trigonal BeZn2Se3 (space group P3m1), P = 1 GPa | PBEsol+U+D3(BJ)-ATM (remark: without LO-TO splitting) | highest zone-center phonon: 540 cm⁻¹; vs expt.: BeZn2Se3 (alloy, F-43m) at ambient pressure: highest zone-centre phonon = 466 cm⁻¹ (Raman backscattering)
Y2AuGe (space group Amm2), on the lattice of Y2PdGe | r2SCAN | density of states within about 0.2 eV of the Fermi level: 0.386 states/eV per atom | mean Fermi velocity: 4.144 10⁵ m/s